rhombohedral FeIr₂Zn [R3̄m], spins up-up-down-down by AM05 → largest spin moment on one atom 2.486 μB
tetragonal NpBr₄ [I4₁/amd] by hybrid DFT (HSE06) → largest spin moment on one atom 3.017 μB
C6H18Cr2N12 [R-3], at 2 GPa by PBEsol+SOC → largest spin moment on one atom 2.900 μB, largest orbital moment on one atom, in size 0.024 μB
rhombohedral Ba₃NiO₄ [R3̄c], +2% uniaxial strain along [0001], other dimensions held by DFT (r2SCAN) → largest spin moment on one atom 1.374 μB, energy relative to the unstrained cell 1.870 meV/atom, uniaxial stress, positive in tension 1.918 GPa
monoclinic C₄H₁₂Br₄CuN₂ [C2/c], at 9 GPa by HISS → largest spin moment on one atom 0.567 μB
hexagonal La₃CoInS₇ [P6₃], spins alternating (0001) planes by DFT (PBEsol) → largest spin moment on one atom 1.530 μB
orthorhombic Nb₂WReS₈ [Pmm2], on the lattice of Nb2WReSe8 by rVV10 (remark: doubtful: two programs disagree under rVV10) → largest spin moment on one atom 0.207 μB
tetragonal Fe₆In₂N [P4/mmm] by hybrid DFT (HSE06) (remark: doubtful: the cells may be in different spin or electronic states, so their differences needn't come from the stated change) → largest spin moment on one atom 2.881 μB
monoclinic HfV₂Te₄ [Cm] by DFT (r2SCAN) → largest spin moment on one atom 2.470 μB
CuMnO2 [P-1], +2% biaxial strain in the (001) plane, other dimensions held by DFT (PBEsol) → largest spin moment on one atom 3.520 μB, energy relative to the unstrained cell 5.870 meV/atom, mean in-plane stress, positive in tension 4.411 GPa; vs lab value: unstrained CuMnO2 (triclinic low-temperature crednerite (C-1 setting), P-1): ordered moment 3.03 μB (for Mn, 4 K, neutron powder diffraction)
cubic FeIn₄ [Im3̄m] by PBEsol+SOC → largest spin moment on one atom 1.872 μB, largest orbital moment on one atom, in size 0.061 μB
TaMnSe5 [P21/m], +1.5% uniaxial strain along [010], other dimensions held by HSE12s (remark: not the ground state) → largest spin moment on one atom 4.274 μB
rhombohedral VMn₃Te₈ [R3̄m] by hybrid DFT (HSE06) → largest spin moment on one atom 3.834 μB
orthorhombic PVO₄ [Cmcm] by DFT (r2SCAN) → largest spin moment on one atom 1.835 μB; vs lab value: ordered moment 0.8 μB (for V, 2 K, neutron powder diffraction)
orthorhombic LaMn₂SiN [Cmcm], +0.75% uniaxial strain along [100] by DFT (r2SCAN) → largest spin moment on one atom 3.476 μB, energy relative to the unstrained cell 0.455 meV/atom, uniaxial stress, positive in tension 1.147 GPa
Zn5CuSiO8 [Immm] by r2SCAN+D3(BJ) → largest spin moment on one atom 0.629 μB
Mg2MoInO6 [R3], +2% biaxial strain in the (0001) plane by MS1 → largest spin moment on one atom 0.857 μB, energy relative to the unstrained cell 8.196 meV/atom, mean in-plane stress, positive in tension 6.130 GPa
monoclinic LiZnFeO₃ [C2] by DFT (r2SCAN) → largest spin moment on one atom 4.044 μB
monoclinic V₃ZrS₃Se₅ [Cm] by HSE06+D3(BJ) → largest spin moment on one atom 1.610 μB
orthorhombic CsAuMnTe₂ [Cmme], spins up-up-down by DFT (PBEsol) → largest spin moment on one atom 4.100 μB, energy relative to the parallel start -180.0 meV per Mn atom
L10 PtMn, +3% biaxial strain in the (100) plane by HSE03 → largest spin moment on one atom 4.319 μB; vs lab value: unstrained PtMn (tetragonal, P4/mmm): ordered moment 4.3 μB (for Mn, 290 K)
tetragonal Sr₂CrTaO₆ [P4/mcc] by PBEsol+SOC (remark: not the ground state) → largest spin moment on one atom 2.661 μB, largest orbital moment on one atom, in size 0.051 μB
β-LiVPO₅ by DFT (LDA) → largest spin moment on one atom 0.939 μB
KFeO6Br [P312], at 5 GPa by vdW-DF-C09 → largest spin moment on one atom 1.610 μB
orthorhombic Cd₂FeHgTe₄ [Pmm2] by DFT (r2SCAN) → largest spin moment on one atom 3.426 μB
cubic Cs₂MnI₆ [Fm3̄m] by HSEsol → largest spin moment on one atom 4.019 μB
monoclinic TaCr₂MnO₈ [Cm] by hybrid DFT (HSE06) → largest spin moment on one atom 2.735 μB
MnCoB2 [Pmc21] by PBEsol+SOC → largest spin moment on one atom 1.619 μB, largest orbital moment on one atom, in size 0.024 μB
Sr3Cr2S8 [R-3m] by hybrid DFT (HSE06) → largest spin moment on one atom 1.736 μB
rhombohedral CoRhCl₆ [R3̄], at 12 GPa by DFT (LDA) → largest spin moment on one atom 0.000 μB
tetragonal CuFeS₂ [I4̄], +1.5% uniaxial strain along [001] by DFT (r2SCAN) (remark: doubtful: the cell may not be fully relaxed) → largest spin moment on one atom 3.264 μB; vs lab value: unstrained CuFeS2 (chalcopyrite, tetragonal, I-42d): ordered moment 3.57 μB (for Fe, 4.2 K, powder neutron diffraction)
Cs2NpBr6 [Fm-3m] by sX-LDA → largest spin moment on one atom 3.408 μB